First-principles data

With PBE, we obtain for Al<sub>3</sub>As<sub>2</sub>Sb (P3m1) a mean atomic volume of 25.8 Å3/atom. Calculations on GaInS<sub>6</sub>Sc<sub>2</sub> (P-6m2) with TPSS yield a mean atomic volume of 22.3 Å3/atom. With GW (G0W0@PBE), we obtain for Mg3SeTe2 (P3m1) (+1% biaxial strain in the (0001) plane, other dimensions held) a calculated direct band gap of 3.054 eV. Calculations on N<sub>8</sub>Si<sub>6</sub>Sr (Imm2) with PBEsol+D3(BJ) yield a mean atomic volume of 11.6 Å3/atom. Measurements on it find a volume of 11.64 Å³/atom (diffraction).